First-principles data

Formula & Space group & System & Method & Remark & Volume per atom [Å^3/atom] & expt. \\
\hline
scandium(III) telluride (Sc2Te3) & #70 & biaxially strained by +1% in the (100) plane & vdW-DF2 & - & 33.3 & unstrained Sc2Te3 (Fddd): volume = 29.41 Å³/atom (298 K, diffraction) \\
cubic spinel zinc gallate & - & biaxially strained by +1.5% in the (001) plane & r2SCAN & - & 10.5 & - \\
ScGe3BiTe6 & R3m & at 6 GPa & rev-vdW-DF2 & - & 26.2 & - \\
YAu4Hg2 & I4/mmm & - & LDA & - & 19.4 & - \\
Ba2NbO6Ru & #123 & P4/mmm atomic arrangement with 67% mixed pairs & PET-OMat-S (machine-learned potential) & - & 13.8 & - \\
Cu4Ti3 & #139 & biaxially strained by -2.4% in the (001) plane & r2SCAN & - & 13.5 & unstrained Cu4Ti3 (I4/mmm): volume = 13.86 Å³/atom (diffraction) \\
CrHfPd6 & #123 & - & MACE-MPA-0 (machine-learned potential) & - & 15.8 & - \\
C2SeSnTa4 & #187 & - & SevenNet-0 (machine-learned potential) & - & 15.3 & - \\
Co2Ni3Si10 & Immm & -1.2% biaxial strain in the (001) plane & MACE-MPA-0 (machine-learned potential) & - & 13.1 & - \\
Hf5Pd & #65 & under uniaxial strain of -0.5% in the [100] direction & vdW-DF2 & - & 22.0 & - \\
ordered In0.5Al0.5P & #115 & - & GFN1-xTB (tight binding) & - & 23.8 & - \\
HfIr8 & #139 & - & GFN1-xTB (tight binding) & - & 16.6 & - \\
CoNiRu2Si4 & #65 & biaxially strained by +1.5% in the (010) plane & r2SCAN & - & 11.8 & - \\
C3H9ClSi & #11 & biaxially strained by +2% in the (100) plane & PET-OMat-S+D3(BJ) (machine-learned potential) & - & 11.2 & unstrained C3H9ClSi (P21/m): volume = 11.72 Å³/atom (157 K, diffraction) \\
SSeW & #187 & P-6m2 atomic arrangement with 7% mixed pairs & r²SCAN+D3(BJ) & - & 19.2 & - \\
CsLaSTe & #160 & biaxially strained by -1.2% in the (0001) plane & N12 & - & 36.2 & - \\
magnesium orthosilicate (Mg2SiO4) & #164 & biaxially strained by -2.4% in the (0001) plane & HSE06 & - & 10.0 & unstrained Mg2SiO4 (Pnma): volume = 10.36 Å³/atom (295 K, diffraction) \\
ordered Sr0.5Ca0.5La2O4 & #38 & - & r2SCAN & - & 17.0 & - \\
PtSSe & #186 & - & rev-vdW-DF2 & - & 20.4 & - \\
CuAu-ordered copper indium sulfide & - & - & WC & - & 20.8 & CuInS2 (I-42d): volume = 21.20 Å³/atom (diffraction) \\
Cd4OS3 & #31 & under uniaxial strain of -3% in the [100] direction & r2SCAN & - & 22.7 & - \\
Br2Cl4SeTl2 & #139 & - & r2SCAN & - & 28.5 & - \\
Ti4InN2S & P-6m2 & -2.4% biaxial strain in the (11-20) plane & r2SCAN & - & 12.8 & - \\
FN5Y6 & #12 & biaxially strained by -2% in the (001) plane & PET-MAD-S 1.6 (machine-learned potential) & - & 14.3 & - \\
C3H5ClN2Se & #14 & - & rVV10 & - & 12.8 & - \\
cubic CsHgCl3 & Pm-3m & - & r2SCAN & - & 30.3 & volume = 32.20 Å³/atom (diffraction) \\
MoNbTe4 & #38 & under uniaxial strain of +1.6% in the [100] direction & rev-vdW-DF2 & - & 26.1 & - \\
Br6K2LiSc & #87 & biaxially strained by +1.5% in the (001) plane & WC & - & 29.3 & - \\
ordered Mn3Si0.5Ge0.5C & #121 & biaxially strained by +1% in the (001) plane & PBEsol & doubtful & 10.6 & - \\
Li2CdSiSe3Te & Cm & - & MACE-MPA-0 (machine-learned potential) & - & 26.2 & - \\
rutile VO2 & P42/mnm & -1.5% uniaxial strain along [110] & MACE-MPA-0 (machine-learned potential) & - & 10.3 & unstrained VO2 (P42/mnm): volume = 9.77 Å³/atom (diffraction) \\
BaFeO6Os & #162 & - & PBEsol & - & 14.3 & - \\